DFT-HSE06 gives Ca2PbSnTe4 [P4/mmm] a heat of formation of -1.1 eV per atom.
DFT-r2SCAN predicts that TiVGeC [P-3m1] has a heat of formation of -0.7 eV per atom.
DFT-r2SCAN gives tetragonal MgTiRh [P4/nmm] a heat of formation of -0.6 eV per atom.
DFT-r2SCAN predicts that orthorhombic ThMoC2 [Pnma] has a heat of formation of -0.3 eV per atom.
DFT-r2SCAN gives orthorhombic calcium zirconium oxide a heat of formation of -3.6 eV per atom. Experimentally, it has a formation enthalpy of -1767 kJ/mol (298 K, Kubaschewski's thermochemical tables).
DFT-r2SCAN gives monoclinic Mg8V5O16 [C2/m] a heat of formation of -2.7 eV per atom.
DFT-r2SCAN predicts that rhombohedral BaRu6Rh6Si6 [R-3m] (treated as non-magnetic) has a heat of formation of -0.6 eV per atom.
DFT-PBEsol predicts that tetragonal NdTiGe [P4/nmm] has a heat of formation of -0.7 eV per atom.